Computed values

compound & space group & case & observed & theory & remark & computed band-gap energy [eV] \\
\hline
Zr4GaGeC2 & P-6m2 & on the lattice of Zr4GaSnC2 & - & HSE03 & - & 0.00 \\
α-CdP$_{2}$ & - & - & CdP2 (P43212): band gap 2.06 eV (single crystal, 300 K) & mBJ & - & 2.05 \\
chalcopyrite CuAlS$_{2}$ & I-42d, no. 122 & - & band gap 3.5 eV (chalcopyrite, 298 K) & HSE06 & - & 3.15 \\
In$_{2}$Al$_{2}$P$_{3}$As & R3m, no. 160 & uniaxial strain ε = +1% along [0001] & - & PBEsol & - & 0.83 \\
Zn2STe & P-4m2 & - & ZnS0.5Te0.5 (alloy): band gap 2.36 eV & DD-PBE0 & - & 1.78 \\
Cs$_{2}$NiBr$_{5}$ & I4mm, no. 107 & - & - & PBE0 & doubtful: the step to a band edge, which was taken from another method's bands, may not hold here & 1.83 \\
Lu$_{2}$ZrIn & P4/mmm, no. 123 & in the unit cell of Sc$_{2}$ZrIn & - & revTPSS & - & 0.00 \\
Li2BaCaAs2 & P-3m1 & - & - & SCAN & - & 0.98 \\
Ru$_{2}$PdAl$_{3}$ & Cmmm, no. 65 & - & - & LAK & - & 0.00 \\
GeSSe & I2$_{1}$2$_{1}$2$_{1}$, no. 24 & - & - & HSE06 & - & 2.91 \\
Pt4SiGe3 & Cm & - & - & HISS & - & 0.00 \\
Sn$_{2}$HfGeN$_{4}$ & Cm, no. 8 & under uniaxial strain of +3% in the [010] direction, other dimensions fixed & - & RS-DDH & - & 1.96 \\
monoclinic HfO$_{2}$ & - & under 2 GPa pressure & HfO2 (P21/c) at ambient pressure: band gap 5.9 eV & HSE06 & - & 5.70 \\
Zr$_{4}$RhIn & P4/mmm, no. 123 & - & - & vdW-DF2 & - & 0.00 \\
TaHfWMo & P4mm, no. 99 & in the unit cell of TaNbWMo & - & HSE06 & - & 0.00 \\
Sc$_{2}$Au$_{3}$In$_{2}$ & R-3m, no. 166 & - & - & r²SCAN & - & 0.00 \\
LaNiSn & P4/nmm, no. 129 & - & LaNiSn (Pnma): band gap 0 eV (a metal, no gap) & LDA & - & 0.00 \\
PdAgO2 & C2/m & - & - & PBEsol+DMFT & - & 0.67 \\
Fr$_{4}$BiAsSb$_{4}$ & Fmm2, no. 42 & - & - & Hartree-Fock & - & 3.78 \\
In$_{3}$Al$_{2}$P$_{2}$Sb$_{3}$ & R3m, no. 160 & - & - & HSE06 & - & 0.29 \\
GeSi4C5 & R3m & - & - & AM05 & - & 1.10 \\
KTe & Pbam, no. 55 & -2.4% isotropic strain within the (001) plane & - & r²SCAN+D3(BJ) & - & 1.16 \\
PdIn & R-3m, no. 166 & - & PdIn (B2, Pm-3m): band gap 0 eV (a metal, no gap) & OFR2 & - & 0.00 \\
LiCuGa$_{2}$Se$_{4}$ & I-42m, no. 121 & - & - & HSE06 & - & 1.60 \\